Calculations on MnRuNiGa [F-43m, cubic] with PBEsol yield a N(E) within ~0.4 eV of E<sub>F</sub> of 0.703 states/eV per atom, a spin polarisation near the Fermi level of 52.09 %, a maximum local spin moment of 3.121 μB, a magnetocrystalline anisotropy energy E<sub>MCA</sub> (positive favors an easy axis) of 0.000 meV atom⁻¹, an E<sub>MCA</sub>/V (easy axis positive) of 0.000 MJ/m³ and a m<sub>L</sub> (most magnetic element) of 0.031 μB. With PBEsol, we obtain for β-MoGe<sub>2</sub> a N(E) within ~0.4 eV of E<sub>F</sub> of 0.253 states/eV per atom. Calculations on Pb replacing Mg in ordered Mg<sub>0.5</sub>Zn<sub>0.5</sub>Ag [Fm-3m, cubic] (site fraction 1/8) with MGGAC yield a N(E) within ~0.4 eV of E<sub>F</sub> of 0.255 states/eV per atom. Calculations on Y replacing Ca in Ca<sub>2</sub>PtAu [Fm-3m, cubic] (site fraction 1/16) with PBEsol yield a N(E) within ~0.4 eV of E<sub>F</sub> of 0.466 states/eV per atom. With r²SCAN, we obtain for Sr<sub>2</sub>Zn<sub>3</sub>Ga<sub>4</sub>Si [P-4m2, tetragonal] a N(E) within ~0.4 eV of E<sub>F</sub> of 0.304 states/eV per atom. Calculations on Zr<sub>2</sub>PbC [P6<sub>3</sub>/mmc, hexagonal] with r²SCAN yield a N(E) within ~0.4 eV of E<sub>F</sub> of 0.409 states/eV per atom. Calculations on a neutral O vacancy (site 2 of 2) in La<sub>2</sub>IrRhP<sub>2</sub>O<sub>2</sub> [P-4m2, tetragonal] (32 atoms per supercell) with HSE06 yield a N(E) within ~0.4 eV of E<sub>F</sub> of 0.339 states/eV per atom. Calculations on Rh replacing Si in Co<sub>2</sub>HfSi<sub>2</sub> [I4/mmm, tetragonal] (site fraction 1/10) with r²SCAN yield a N(E) within ~0.4 eV of E<sub>F</sub> of 0.532 states/eV per atom. With rVV10, we obtain for Sb replacing Te (site 2 of 4) in TaWS<sub>2</sub>Te<sub>2</sub> [P3m1, trigonal] (site fraction 1/12) (remark: doubtful: the average over energy may be far from the value at the Fermi level itself, and can even change the other way) a N(E) within ~0.4 eV of E<sub>F</sub> of 0.520 states/eV per atom. With HISS, we obtain for NbC<sub>2</sub> [P6<sub>3</sub>/mmc, hexagonal] a N(E) within ~0.4 eV of E<sub>F</sub> of 0.262 states/eV per atom. With WC, we obtain for YTiCu<sub>6</sub> [Pmm2, orthorhombic] a N(E) within ~0.4 eV of E<sub>F</sub> of 0.584 states/eV per atom. With PBEsol+D3, we obtain for BaGa<sub>3</sub>Si [I4mm, tetragonal] a N(E) within ~0.4 eV of E<sub>F</sub> of 0.283 states/eV per atom. Calculations on a neutral Sb vacancy (site 3 of 3) in Ba<sub>2</sub>Rh<sub>3</sub>PdSb<sub>4</sub> [P-4m2, tetragonal] (30 atoms per supercell) with PBEsol yield a N(E) within ~0.4 eV of E<sub>F</sub> of 0.582 states/eV per atom. With PBEsol, we obtain for Sn replacing Mg in MgTiGa<sub>2</sub> [P4/mmm, tetragonal] (site fraction 1/8) a N(E) within ~0.4 eV of E<sub>F</sub> of 0.467 states/eV per atom. Calculations on a neutral Ga vacancy (site 1 of 4) in La<sub>2</sub>AgGa<sub>10</sub> [C2/m, monoclinic] (26 atoms per supercell) with r²SCAN (remark: doubtful: the k-mesh, or the interpolation on it, may be too coarse) yield a N(E) within ~0.4 eV of E<sub>F</sub> of 0.316 states/eV per atom. With HSE06, we obtain for hexagonal Fe<sub>3</sub>Sn a N(E) within ~0.4 eV of E<sub>F</sub> of 0.344 states/eV per atom, a spin polarisation near the Fermi level of -31.06 % and a maximum local spin moment of 3.023 μB. Measurements on it find an ordered moment of 2.2 μB (for Fe, saturation magnetisation). Calculations on Re replacing Al (site 2 of 3) in WAl<sub>5</sub> [P6<sub>3</sub>22, hexagonal] (with 10% rhenium) with r²SCAN yield a N(E) within ~0.4 eV of E<sub>F</sub> of 0.336 states/eV per atom. With r²SCAN, we obtain for Ba<sub>8</sub>Au<sub>2</sub>AgP [P2/m, monoclinic] a N(E) within ~0.4 eV of E<sub>F</sub> of 0.827 states/eV per atom. With HSE12, we obtain for Zn replacing Cu in Ca<sub>3</sub>Cu<sub>4</sub>Ga<sub>4</sub> [I-43m, cubic] (site fraction 1/16) a N(E) within ~0.4 eV of E<sub>F</sub> of 0.330 states/eV per atom. Calculations on Pt<sub>2</sub>Ag [P2<sub>1</sub>/m, monoclinic] with r²SCAN yield a N(E) within ~0.4 eV of E<sub>F</sub> of 0.933 states/eV per atom. Calculations on Ta<sub>8</sub>V<sub>8</sub>Fe<sub>5</sub>Co<sub>3</sub> [P422, tetragonal] with HSE06 yield a N(E) within ~0.4 eV of E<sub>F</sub> of 0.723 states/eV per atom and a formation energy referenced to the P4/nbm phases of TaVCo and TaVFe of 1.929 meV atom⁻¹. Calculations on ZrTa<sub>3</sub>C<sub>4</sub> [I4/mmm, tetragonal] with optB88-vdW yield a N(E) within ~0.4 eV of E<sub>F</sub> of 0.307 states/eV per atom. With r²SCAN, we obtain for Fe replacing Ni (12-fold site) in Ca<sub>3</sub>Ni<sub>7</sub>B<sub>2</sub> [C2/m, monoclinic] (site fraction 1/21) a N(E) within ~0.4 eV of E<sub>F</sub> of 0.416 states/eV per atom, a spin polarisation near the Fermi level of -11.38 %, a net spin magnetic moment per cell of 2.11 μB and a maximum local spin moment of 2.246 μB. With PBEsol, we obtain for a neutral Pt vacancy (next to 1 Fe, 7 Ni and 4 Pt) in FePt<sub>6</sub>Ni<sub>5</sub> [Cmmm, orthorhombic] (36 atoms per supercell) a N(E) within ~0.4 eV of E<sub>F</sub> of 1.312 states/eV per atom, a spin polarisation near the Fermi level of -29.15 %, a net spin magnetic moment per cell of 24.68 μB and a maximum local spin moment of 3.097 μB. With r²SCAN, we obtain for a neutral Ra vacancy in LiRaAgAs<sub>2</sub> [I-4m2, tetragonal] (25 atoms per supercell) a N(E) within ~0.4 eV of E<sub>F</sub> of 0.244 states/eV per atom. Calculations on a neutral interstitial H atom in Pd<sub>7</sub>Cu<sub>3</sub> [C2/m, monoclinic] (30 atoms per supercell) with r2SCAN+D3(BJ) yield a N(E) within ~0.4 eV of E<sub>F</sub> of 0.898 states/eV per atom. With HSE06, we obtain for Pd replacing Pt (site 1 of 3) in La<sub>2</sub>Pt<sub>4</sub>Al<sub>3</sub>Si [P-4m2, tetragonal] (site fraction 1/16) a N(E) within ~0.4 eV of E<sub>F</sub> of 0.474 states/eV per atom. Calculations on BaSi2 [P6/mmm] with PBEsol yield a N(E) within ~0.4 eV of E<sub>F</sub> of 0.523 states/eV per atom. Calculations on Ca<sub>2</sub>Zn<sub>3</sub>Al [P6<sub>3</sub>/mmc, hexagonal] with LDA yield a N(E) within ~0.4 eV of E<sub>F</sub> of 0.418 states/eV per atom. Calculations on C replacing B in CuAl2-type Cr<sub>2</sub>B (site fraction 1/8) with HSE06 yield a N(E) within ~0.4 eV of E<sub>F</sub> of 0.463 states/eV per atom. Calculations on Cu replacing Rh in Sr<sub>3</sub>Rh<sub>4</sub>Bi<sub>4</sub> [I-42m, tetragonal] (site fraction 1/12) with GAM yield a N(E) within ~0.4 eV of E<sub>F</sub> of 0.772 states/eV per atom, a spin polarisation near the Fermi level of 1.93 %, a net spin magnetic moment per cell of 2.38 μB and a maximum local spin moment of 0.177 μB. With r²SCAN, we obtain for neutral vanadium on the Ti site in Ti<sub>2</sub>VC [P6<sub>3</sub>/mmc, hexagonal] (32 atoms per supercell) (remark: doubtful: the cells may differ in a second way, such as a distortion that only some of them made, so their differences needn't come from the stated change) a N(E) within ~0.4 eV of E<sub>F</sub> of 0.910 states/eV per atom.